HISS run on MgAgCl3 in R-3, (11-20) surface, 9.7 Å film finished: calculated smallest valence-to-conduction band gap at the same k-point = 5.067 eV
HSEsol run on CeNi2P2 in I4/mmm (remark: doubtful: the average over energy may be far from the value at the Fermi level itself, and can even change the other way) finished: mean density of states in a window of roughly ±0.4 eV centred on E_F = 0.502 states/eV per atom
HSE06 run on β-MgMoO4 in C2/m, Ge substituting for O (site 2 of 5), 1 in 32 finished: calculated widest gap in the density of states around E_F = 1.627 eV, calculated energy of the lowest unoccupied state relative to the highest occupied state = 1.196 eV, total spin magnetic moment of the cell = 2 μB; vs experiment: MgMoO4 (C2/m): optical gap = 4.97 eV (the energy at which the edge's Urbach tails converge, from 100 to 500 K, by optical absorption, on a single crystal)
PBEsol run on (010) Cd3ZnS2Se2 surface in Amm2, 15.8 Å film finished: specific surface energy = 0.33 J m⁻²
r²SCAN+SOC run on NiAl7 in Fm-3m, silicon-on-aluminum substitution (Si_Al) (next to 12 Al), 1 in 28 finished: substitutional energy = 0.30 eV
r2SCAN run on Ti2GaSi3 in Amm2, (010) surface, 5.3 Å film finished: average nearest-neighbor distance ⟨d_NN⟩ = 2.535 Å, separation of the film's two opposite outermost atomic planes = 4.041 Å, shortest interatomic contact = 2.427 Å
vdW-DF2 run on (10-10) IrAlF6 surface in R-3, 7.1 Å film finished: electron affinity χ = 6.97 eV
PBEsol run on SrIr5Zn7 in C2, aluminum-on-zinc substitution (Al_Zn) (next to 4 Ir and 6 Zn), 1 in 14 finished: substitutional energy = -0.73 eV
r2SCAN run on Au5Cu6Zn in Immm, Ga substituting for Au (site 2 of 3), 1 in 15 finished: substitutional energy = -0.15 eV
HSE12s run on (100) WTaAs3 surface in C2/m, 11.0 Å film finished: mean density of states in a window of roughly ±0.2 eV centred on E_F = 0.430 states/eV per atom
HSE06 run on Ba2ZrSnO6 in I4/mmm finished: calculated widest gap in the density of states around E_F = 5.866 eV, calculated energy of the lowest unoccupied state relative to the highest occupied state = 5.866 eV; vs experiment: BaZr0.5Sn0.5O3 (alloy, Pm-3m): band gap = 4.2 eV (UV-vis diffuse reflectance at room temperature)
SOGGA run on Cs2CeIBr5 in Cm finished: cell volume per atom = 37.6 Å3/atom
PBEsol run on Sn3Ge5Si4 in Cm, antimony-on-tin substitution (Sb_Sn) (next to 3 Ge and 1 Sn), 1 in 9 (remark: doubtful) finished: substitutional energy = 0.31 eV
r2SCAN run on ZrIr2In in P4/mmm, neutral Ir-on-In antisite, 32-atom cell finished: mean density of states in a window of roughly ±0.4 eV centred on E_F = 0.330 states/eV per atom
HISS run on K2CdSn in Cmcm finished: calculated widest gap in the density of states around E_F = 0.340 eV, calculated energy of the lowest unoccupied state relative to the highest occupied state = 0.340 eV
TM run on Hf2NiAsP in P6_3/mmc, silver-on-nickel substitution (Ag_Ni), 1 in 6 (remark: doubtful: it includes the strain energy of another functional's geometry) finished: substitutional energy = 3.07 eV